First-principles data

With GLLB-SC, we obtain for chalcopyrite P2SiZn (biaxially strained by -1.6% in the (110) plane) an electron effective mass of 0.36 m_0. Experimentally, unstrained P2SiZn (I-42d) has an electron mass of 0.11 m_e (300 K, Hall effect).
With GGA-PBEsol, we obtain for orthorhombic C2Ni2Y (Fddd, #70) a mean atomic volume of 11.2 Å³/atom.
Calculations on rhombohedral CuLaPdZn (R3m, #160) with GGA-PBEsol yield a ΔEf of -0.46 eV atom⁻¹.
Calculations on monoclinic CsInSe3 (Cc, #9) with DFT-LDA (remark: doubtful: it includes the strain energy of another functional's geometry) yield a ΔEf of -0.73 eV atom⁻¹.
Calculations on hexagonal La3MnSb5 (P6_3/mcm, #193) with EV93 yield a density of states within about 0.4 eV of the Fermi energy of 0.486 states/eV per atom, a spin polarisation near the Fermi level of 21.16 % and a largest on-site spin moment of 3.368 Bohr magnetons.
Calculations on trigonal S3Se2TeTi3 (P3m1, #156) with r2SCAN+D3(BJ) yield a ΔEf of -1.35 eV atom⁻¹.
With r2SCAN+D3(BJ), we obtain for trigonal PtSe6SnZr (P3m1, #156) a D_calc of 6.673 g/cm^3, a mean nearest-neighbor separation of 2.636 Å, a unit cell dimension a of 3.771 Å, a c of 17.76 Å and a Zr-site bond length averaged over the 6 nearest neighbours of 2.688 Å.
With GGA-PBEsol, we obtain for orthorhombic BPRu2Y (Cmcm, #63) an incompressibility of 200 GPa.
With HSE, we obtain for PbSnGePAs (P1) (on the lattice of CdSnGePAs) a theoretical E_gap of 0.00 eV.
With EAM (force field), we obtain for Ta6Mo (I4/mmm) (at 3 GPa) a mean atomic volume of 17.4 Å³/atom.
Calculations on C5F3BrOS (P21/c) with DD-r2SCANH+SOC yield a theoretical E_gap of 6.06 eV.
Calculations on tetragonal Ge4TaZr5 (P4/m, #83) (biaxially strained by +2% in the (001) plane) with GGA-PBEsol (remark: doubtful: the k-mesh, or the interpolation on it, may be too coarse) yield a density of states within about 0.2 eV of the Fermi energy of 0.623 states/eV per atom.
With MACE-MPA-0 (machine-learned potential), we obtain for tetragonal Mo7Ni (P4/mmm, #123) a ΔEf of 0.11 eV atom⁻¹.
With PBEsol+DMFT, we obtain for Mo2VTe4 (P-1) (on the lattice of Ti2VTe4) a theoretical E_gap of 0.00 eV.
With MACE-MPA-0 (machine-learned potential), we obtain for hexagonal Ga2GeN (P6_3/mmc, #194) a mean atomic volume of 14.8 Å³/atom.
With PET-OMAD-S (machine-learned potential), we obtain for triclinic AsAuSe2Y4 (P-1, #2) an incompressibility of 80 GPa.
With GGA-PBEsol, we obtain for tetragonal Fe6InSb (P4/mmm, #123) a magnetic moment of 1.65 μ_B/atom.
Calculations on tetragonal CaGaPbPt2 (P4/nmm, #129) with HSE (remark: doubtful: it includes the strain energy of another functional's geometry) yield a ΔEf of -0.71 eV atom⁻¹.
Calculations on triclinic CuO7S2 (P-1, #2) (pressurized to 9 GPa) with HSE yield a theoretical E_gap of 3.93 eV.
Calculations on VMo3 (Fm-3m) (at 2.5 GPa) with SG4 yield a density of states within about 0.2 eV of the Fermi energy of 0.523 states/eV per atom and an avg. Fermi velocity vF of 6.524 10⁵ m/s.
With TPSS, we obtain for chalcopyrite CuGaTe2 a theoretical E_gap of 0.48 eV. In the lab, it shows a band gap of 1.23 eV (chalcopyrite).
Calculations on tetragonal MnPd6V (P4/mmm, #123) with r²SCAN yield a density of states within about 0.2 eV of the Fermi energy of 0.761 states/eV per atom, a spin polarisation near the Fermi level of 16.95 % and a largest on-site spin moment of 4.315 Bohr magnetons.
With GGA-PBEsol, we obtain for paramelaconite (Cu4O3) (+1.5% [100] uniaxial strain, lateral dimensions fixed) a density of states within about 0.4 eV of the Fermi energy of 0.449 states/eV per atom, a spin polarisation near the Fermi level of 3.30 % and a largest on-site spin moment of 0.286 Bohr magnetons. Experimentally, unstrained Cu4O3 (I41/amd) has an ordered moment of 0.46 μB (single crystal, for Cu, single-crystal neutron diffraction).
With AM05, we obtain for tetragonal CoFeNi2 (I4/mmm, #139) (biaxially strained by +2.4% in the (001) plane) a magnetic moment of 1.43 μ_B/atom.
Calculations on orthorhombic AlB2Fe2 (Cmmm, #65) with GGA-PBEsol yield a density of states within about 0.2 eV of the Fermi energy of 0.507 states/eV per atom, a spin polarisation near the Fermi level of -11.37 % and a largest on-site spin moment of 1.209 Bohr magnetons. Measurements on it find an ordered moment of 1.19 μB (powder, for Fe, 2 K, saturation magnetization per Fe atom).
Calculations on rhombohedral Mg2O6PbZr (R3, #146) with GGA-PBEsol (remark: doubtful) yield a mh* (harmonic average over directions) of 2.107 m_0.
Calculations on tetragonal AlMg6Sn (P4/mmm, #123) (biaxially strained by +0.5% in the (100) plane) with HSE yield a density of states within about 0.2 eV of the Fermi energy of 0.347 states/eV per atom.
With MACE-MPA-0 (machine-learned potential), we obtain for trigonal Co2FeMnPd8 (P-31m, #162) (remark: without LO-TO splitting) a highest phonon wavenumber at q = 0 (without LO–TO splitting) of 240 1/cm.
With GGA-PBEsol, we obtain for tetragonal Lu2SiZn (P4/mmm, #123) a ΔEf of -0.47 eV atom⁻¹.
Calculations on Nb5WC3N3 (P3m1) with PET-OMat-S (machine-learned potential) yield a ΔEf of -0.64 eV atom⁻¹.
With r²SCAN, we obtain for Co3Mo2Al (P4/mmm) an elastic stiffness constant C33 of 393.7 GPa, an elastic stiffness constant C44 of 175.9 GPa, a Hill-averaged Poisson ratio of 0.262, a polycrystalline longitudinal sound velocity of 7.008 km s⁻¹, a shear sound speed (polycrystalline) of 3.981 km s⁻¹ and a Debye temperature from elastic wave velocities of 572.8 K.
Calculations on CsCl-type LaMg with HSE yield an elastic stiffness constant C44 of 38.04 GPa and a Hill-averaged Poisson ratio of 0.224.